| crystal | symmetry | system | expt. | functional | atomic volume [Å³ per atom] |
|---|---|---|---|---|---|
| Hf2ZrTeS4Se | Cm | - | - | HSE06+D3(BJ) | 23 |
| LaSnN | P4/nmm | - | - | HISS+SOC | 26 |
| BaSr2S3 | Immm | - | - | GGA-PBEsol | 30 |
| Nb3Cu | Pm-3n | - | - | mBEEF | 16 |
| Sn2Sb2Se5 | Cm | - | - | MACE-MPA-0 (machine-learned potential) | 30 |
| B3 AlAs | - | +1% biaxial strain in the (111) plane | unstrained AlAs (F-43m): volume 22.67 Å³/atom (diffraction) | GGA-PBEsol | 23 |
| AgNi2VS4 | P-42m | -1.2% uniaxial strain along [110] | - | r2SCAN+rVV10 | 20 |
| InAl3Sb4 | P3m1 | +2% biaxial strain in the (11-20) plane | - | PET-OMat-S (machine-learned potential) | 33 |